Calculations on tetragonal Fe2GaTi in I4/mmm with r2SCAN yield a density of 7.16 g/cm³, an energy above competing phases of 89 meV/atom, a cohesive energy of 4.41 eV/atom and a states at Fermi level of 0.63 per eV per atom. Calculations on monoclinic Bi2NiSe5Sr in C2/m with r2SCAN yield a formation energy of -0.75 eV/atom. With r2SCAN, we obtain for orthorhombic Al2BGaN4 in Pmn21 a magnetic moment of 0.00 μB/atom. Calculations on triclinic MoNSc2 in P-1 with r2SCAN yield a formation energy of -1.06 eV/atom. With r2SCAN, we obtain for InRuO4 in P21/c a largest atomic moment of 1.39 μB, a magnetisation of 0.00 T and a lead of parallel spins over the best other order of -131 meV per magnetic atom. Calculations on K2MgH4 in I4/mmm with HSE06 yield a computed band gap of 4.51 eV. With r2SCAN, we obtain for rhombohedral Ca3LiO6Os in R-3c a bulk modulus of 112 GPa. Calculations on monoclinic BLaNi in C2/m with r2SCAN yield a volume of 15.6 Å³/atom. Calculations on quasi-skutterudite Ca3Rh4Sn13 with r2SCAN yield a density of 7.44 g/cm³, an energy above competing phases of -1 meV/atom, a cohesive energy of 4.01 eV/atom and a states at Fermi level of 0.48 per eV per atom. Calculations on the (311) face of cubic Hf2IrMn in Fm-3m (no spin) with r2SCAN yield a surface energy of 2.71 J/m2. With r²SCAN+DMFT at 600 K with a fixed double counting, paramagnetic, we obtain for monoclinic IrNiY2 in P21/m a paramagnet's gap by DMFT of 0.0 eV, a mass enhancement by DMFT of 1.06, an electronic heat capacity coefficient γ by DMFT, per formula unit of 5.5 mJ/(mol K²), a largest instantaneous local moment along one axis by DMFT of 0.97 μB and a paramagnet's largest lasting local moment along one axis by DMFT of 0.04 μB. With r2SCAN, we obtain for triclinic Ga2MoO5 in P-1 a computed least direct gap of 0.76 eV. With r²SCAN+rVV10, we obtain for tetragonal AuInO5Pb in P4212 a magnetic moment of 0.00 μB/atom. With r2SCAN, we obtain for orthorhombic Hf5Nb3 in Immm a density of 11.74 g/cm³, an energy above competing phases of 49 meV/atom, a cohesive energy of 6.34 eV/atom and a states at Fermi level of 1.19 per eV per atom. With r2SCAN, we obtain for orthorhombic BaS3Zn2 in Pca21 a density of 4.11 g/cm³ and a cohesive energy of 3.71 eV/atom. Calculations on tetragonal BaO12Ru6 in I4/m with r2SCAN yield a largest atomic moment of 0.75 μB, a magnetisation of 0.00 T and a size of the spin polarisation at Fermi level of 0.00 %. Calculations on orthorhombic Cu3FeO3 in Pca21 with r²SCAN+U yield a computed band gap of 0.74 eV. With r2SCAN, we obtain for monoclinic Ga3InO6 in C2/c a formation energy of -2.02 eV/atom. Calculations on monoclinic AlBe3CrO8V in P21/m with r²SCAN+U yield a formation energy of -2.79 eV/atom. Experimentally, Sr3(AsO4)2 (R-3m) has a formation enthalpy of -800.7 kcal/mol, or -2.671 eV/atom (single crystal, 298 K). Calculations on Sr3(AsO4)2 in R-3m with the RPA on formation and cohesion (on r²SCAN's orbitals) yield a formation energy by the RPA of -2.61 eV per atom and a cohesive energy by the RPA of 4.91 eV per atom. Calculations on monoclinic MgSbTe3 in C2/m (no spin) with r²SCAN+rVV10 yield a formation energy of -0.37 eV/atom. With r²SCAN+U, we obtain for CuBeO2 in P41212 a shear modulus of 72 GPa and a Young's modulus of 188 GPa. With r²SCAN+rVV10, we obtain for Ba2Mg3O5 in Pmmn a formation energy of -2.91 eV/atom. With G0W0@HSE06 with spin-orbit coupling, we obtain for hexagonal CdPo in P63mc (start: HSE06) a margin of the class by G0W0 of 0.03 eV and an inversion energy by G0W0 (negative if inverted) of -0.60 eV. Calculations on BaGeO2 in Pbcm with r2SCAN yield a density of 5.36 g/cm³, an energy above competing phases of 102 meV/atom and a cohesive energy of 5.18 eV/atom. Calculations on cubic BeRh2V in Fm-3m with PBEsol yield a magnetic moment of 0.00 μB/atom. As measured, B2ClO4Pr (P-1) has a volume of 13.12 Å³/atom (diffraction). With r²SCAN+rVV10, we obtain for monoclinic B2ClO4Pr in P21 a volume of 13.2 Å³/atom. Experiment gives N4Si3 (P63) a formation enthalpy of -828 kJ/mol (powder, 298.15 K, fluorine combustion calorimetry). With r2SCAN, we obtain for rhombohedral N4Si3 in R-3 a formation energy of -1.25 eV/atom. With r2SCAN, we obtain for rhombohedral BSc in R-3m a density of 3.40 g/cm³, an energy above competing phases of 11 meV/atom, a cohesive energy of 5.78 eV/atom and a states at Fermi level of 0.39 per eV per atom. With r²SCAN+rVV10, we obtain for LaSnF5 in P21/m (no spin) a formation energy of -3.56 eV/atom. With a learned potential, on a structure that the potential relaxed and DFT didn't, we obtain for CuMnSbO4 in Imma a volume by a learned potential, on a structure that it relaxed and DFT didn't of 12.30 Å³ per atom, a formation energy by a learned potential, on a structure that it relaxed and DFT didn't of -1.480 eV per atom and an energy above rivals by a learned potential, on a structure that it relaxed and DFT didn't of 121 meV per atom. With r²SCAN+U, we obtain for triclinic F6FeMn in P-1 a density of 3.76 g/cm³ and an energy above competing phases of 22 meV/atom.